First-principles data

r²SCAN+D3(BJ) run on Pt3Te5Se (R3) finished: softest optical mode frequency at q = 0 (negative if unstable) = 86.01 cm^-1
PBEsol run on V2Ni2PtPd (Pmm2), -1.5% isotropic strain within the (100) plane finished: theoretical band gap = 0.00 eV
r2SCAN run on MgHgTe2 (C2/m) finished: electron effective mass m* = 0.32 m0
r2SCAN run on W3SiGe5 (C2), under +3.6% shear between [001] and [010] (remark: without LO-TO splitting) finished: top zone-centre optical mode = 355 cm^-1
Stillinger-Weber (force field) run on CdZn4S3Te2 (R3m), at 1 GPa (remark: without LO-TO splitting) finished: top zone-centre optical mode = 445 cm^-1
r2SCAN run on HfSiC2 (P3m1), +1% uniaxial strain along [0001], other dimensions held finished: ΔE vs. the undeformed cell = 1.039 meV atom⁻¹, uniaxial stress (tension positive) = 2.631 GPa
PBEsol run on Hg2SiS4 (I-42m) finished: heat of formation = -0.42 eV atom⁻¹
HSE06 run on LaBiSc2O6 (R3) finished: theoretical band gap = 4.32 eV
HSE06 run on TiRh2 (Cmmm) (remark: without LO-TO splitting) finished: top zone-centre optical mode = 291 cm^-1
HLE16 run on SbSAt (P21/m) finished: average high-frequency dielectric constant = 6.994, zero-frequency electronic refractive index (directional average) = 2.644
LDA+SOC run on ZrMo2B2 (I4/mmm), on the lattice of ZrV2B2 finished: DOS near E_F (about ±0.2 eV) = 0.288 states/eV per atom
optB88-vdW run on MgZn2O3 (P3m1), +3% biaxial strain in the (0001) plane finished: theoretical band gap = 1.36 eV [experiment: MgZn2O3 (alloy, P63mc): band gap = 3.99 eV (film, optical transmission)]